First-principles data

barium metaniobate in C2/m, uniaxially strained by -1.6% along [001] | GW (G0W0 from r²SCAN) | calculated smallest direct gap: 5.574 eV; vs observed: unstrained BaNb2O6 (C2221): band gap = 3.84 eV (powder, diffuse reflectance)
AlInAu2Pt2Ti2 in P-4m2 | MACE-MPA-0 (machine-learned potential) | bulk modulus: 128 GPa
AlGa2AsTe3 in Cm | HSE | mean electron mass: 0.14 m_e
In3BAs3Sb in Pmm2 | HSE | transverse speed of sound in a polycrystal: 2.231 km/s | elastic Debye temperature: 252.1 K